DFT results

According to PBE, trigonal Mo2S3Se [P-3m1, No. 164] (5% unlike-species pairs, P-3m1 ordering) has a calculated energy band gap of 0.54 eV. Experimentally, Mo2S3Se (alloy, P63/mmc) has an optical gap of 1.79 eV (1 layer, photoluminescence). At the mBJ level, trigonal In2AlGa3N6 [P31m, No. 157] (-1.5% uniaxial strain parallel to [1-100]) shows a calculated energy band gap of 2.34 eV. At the HSE06@PBE level, alpha-silicon nitride ((0001) plane strained biaxially by -3%, remaining dimensions unchanged) shows a calculated energy band gap of 6.50 eV. As measured, unstrained Si3N4 (P31c) has an optical gap of 5.6 eV (powder, diffuse reflectance edge). At the r²SCAN level, trigonal Co2PtSi6 [P-3m1, No. 164] shows a calculated energy band gap of 0.00 eV.